First-principles data

## rhombohedral NbReS2Se2 in No. 160, under 2 GPa pressure
PBE+D3(BJ) results
N(E) within ~0.2 eV of EF: 0.526 states/eV per atom

## tetragonal CSi7 in No. 115
GGA-PBEsol results
N(E) within ~0.2 eV of EF: 0.056 states/eV per atom
isotropic shear modulus μ (Hill approximation): 65.84 GPa
Hill Young's modulus EH: 164.2 GPa
elastic stiffness c11: 192.4 GPa
elastic stiffness c12: 56.05 GPa
elastic stiffness c13: 73.00 GPa

## GeSi2O6 in C222, +3% uniaxial strain along [001]
GGA-PBEsol results
elastic strain energy: 3.223 meV atom⁻¹
longitudinal stress in uniaxial tension (+) or compression (−): 2.504 GPa

## B2 IrAl, under 2 GPa pressure
r²SCAN results
cell length a: 2.986 Å
ρ_calc: 13.67 g/cm^3
average nearest-neighbor distance ⟨dNN⟩: 2.586 Å
shortest bond length from Ir to its first coordination sphere: 2.586 Å
longest Ir bond length in the first coordination shell: 2.586 Å
volume change: -0.771 %
experiment: IrAl (Pm-3m) at ambient pressure: a = 2.988 Å (polycrystal, X-ray diffraction); IrAl (Pm-3m) at ambient pressure: density = 13.709 g/cm³ (X-ray)

## orthorhombic SbB7N8 in No. 25, constrained to the AlB7N8 lattice
LDA results
N(E) within ~0.4 eV of EF: 0.168 states/eV per atom

## tetragonal ordered MgSn0.5Si0.5N2 in No. 82
WC results
remark: doubtful: it includes the strain energy of another functional's geometry
ΔEf: -0.84 eV per atom

## trigonal ScGa2N3 in No. 156
GGA-PBE results
calculated energy gap: 2.24 eV

## triclinic ordered Hf0.25Zr0.75O2 in No. 1
vdW-DF-cx results
calculated energy gap: 3.67 eV

## hexagonal W3AlC2 in No. 194, (0001)-plane biaxial strain: +2.25%, cell clamped out of plane
LDA results
average nearest-neighbor distance ⟨dNN⟩: 2.235 Å
shortest bond length from W to its first coordination sphere: 2.096 Å
longest W bond length in the first coordination shell: 2.190 Å

## orthorhombic KScBr4 in No. 65
r²SCAN results
calculated minimum vertical band gap: 2.805 eV

## monoclinic NaInW2O8 (sodium indium tungstate) in No. 3
GGA-PBEsol results
volume per atom: 12.1 Å3/atom
experiment: NaInW2O8 (P2/c): volume = 12.27 Å³/atom (diffraction)

## monoclinic Ge9C in No. 8, biaxially strained by +1.5% in the (010) plane
PET-MAD-S 1.6 (machine-learned potential) results
volume per atom: 20.7 Å3/atom

## tetragonal ZnSnO2 in No. 99
MACE-MPA-0+D3(BJ) (machine-learned potential) results
remark: doubtful: the cell is unstable against strain in DFT
elastic stiffness c11: 101.3 GPa
elastic stiffness c12: 63.91 GPa
elastic stiffness c13: 6.50 GPa
elastic stiffness c33: 17.69 GPa
elastic stiffness c44: -1.99 GPa

## Li2Zn2InSb in R3m
LDA results
N(E) within ~0.2 eV of EF: 0.281 states/eV per atom

## orthorhombic HfNb3O8 in No. 47, biaxially strained by +0.8% in the (001) plane
GGA-PBE results
volume per atom: 12.4 Å3/atom

## GaAl2PAs2 in Cm
AM05 results
remark: doubtful
electron band mass: 0.33 m_e

## cubic CoNi2Si in No. 225
GGA-PBEsol results
volume per atom: 10.5 Å3/atom

## rhombohedral CoAlO3 in No. 148
GGA-PBE results
volume per atom: 8.8 Å3/atom

## CsCl-type LaHg, biaxially strained by +3% in the (001) plane
r²SCAN results
remark: doubtful
elastic strain energy: 6.767 meV atom⁻¹

## hexagonal ordered Ta0.5Nb0.5N in No. 187, +3.6% axial strain along [1-100] at fixed cross-section
WC results
elastic strain energy: 26.07 meV atom⁻¹
longitudinal stress in uniaxial tension (+) or compression (−): 20.87 GPa

## orthorhombic BrF3 (bromine trifluoride) in No. 36, under uniaxial strain of +2% in the [001] direction
r²SCAN results
orientationally averaged effective hole mass (harmonic average): 1.853 m_e

## VCl3 (vanadium(III) chloride), 2D sheet, ε_biax = +3% in plane
GGA-PBEsol results
vacuum work function: 5.73 eV

## tetragonal Re3Mn3In2C2 in No. 115, biaxially strained by -1.5% in the (001) plane
SCAN results
remark: not the ground state
N(E) within ~0.2 eV of EF: 0.688 states/eV per atom
spin polarisation in the vicinity of the Fermi level: -26.12 %
largest atomic spin magnetic moment: 3.173 Bohr magnetons

## monoclinic Si2GeC in No. 8
GGA-PBEsol results
N(E) within ~0.2 eV of EF: 0.141 states/eV per atom

## δ-Pd2Al3
GGA-PBEsol results
volume per atom: 15.8 Å3/atom

## trigonal Mg2CdZn3Se6 in No. 156, biaxially strained by +0.5% in the (11-20) plane
PBE0@PBE results
calculated energy gap: 2.74 eV

## trigonal ordered Ga0.75Al0.25Sb in No. 156
PBE+D3(BJ) results
volume per atom: 28.8 Å3/atom

## trigonal ordered MgS0.5Se0.5 in No. 156
PET-MAD-S 1.6 (machine-learned potential) results
bulk modulus: 52 GPa

## orthorhombic ordered W0.5Mo0.5N in No. 25, biaxially strained by +4.5% in the (010) plane
r²SCAN results
total DOS at the Fermi energy: 0.555 states/eV per atom
mean carrier speed at the Fermi energy: 5.042 10⁵ m/s

## rhombohedral ordered In0.5Ga0.5P0.5Sb0.5 in No. 160, biaxially strained by -0.5% in the (0001) plane
PET-OMAD-S (machine-learned potential) results
lowest Γ-point phonon frequency excluding acoustic modes (imaginary reported as negative): 30.94 cm-1

## monoclinic CuAl3 in No. 12
GGA-PBE results
N(E) within ~0.2 eV of EF: 0.347 states/eV per atom

## tetragonal CaCdF4 in No. 123
GW (G₀W₀@PBEsol) results
calculated energy gap: 6.96 eV